| Formula | Space group | measured | Method | Calculated band-gap energy [eV] |
|---|---|---|---|---|
| KLiTiS3 | No. 15 | - | HSE06 | 2.04 |
| LiMo3O8 | No. 12 | - | r²SCAN+U | 2.38 |
| Ba2BiPdO6 | No. 12 | - | HSE06 | 1.53 |
| Ca2YSn9 | No. 123 | - | r2SCAN | 0.00 |
| Sr5Ge2P6 | No. 55 | - | HSE06 | 0.30 |
| K2Hg3IrO6 | C2/m | - | HSE06 | 0.63 |
| SbF3 | No. 148 | SbF3 (Ama2): optical gap = 4.3 eV (UV-vis-NIR absorption edge) | HSE06 | 5.90 |
| Ag2SnTeO6 | No. 12 | - | HSE06 | 0.95 |
| LiMgGaF6 | No. 102 | - | HSE06 | 8.76 |
| Na3Rh(NO2)6 | No. 166 | - | r2SCAN | 3.01 |
| Rb2Pb2BiSb | No. 156 | - | HSE06 | 0.53 |
| MgGeP | P-3m1 | - | HSE06 | 0.00 |
| SrIn2Sn2 | No. 164 | - | HSE06 | 0.00 |
| Co2O(PO4) | No. 15 | - | r²SCAN+U | 1.27 |
| Cs3Rb2NaCl6 | C2/m | - | r²SCAN+rVV10 | 5.35 |
| Y3ZrS6 | No. 148 | - | HSE06 | 0.55 |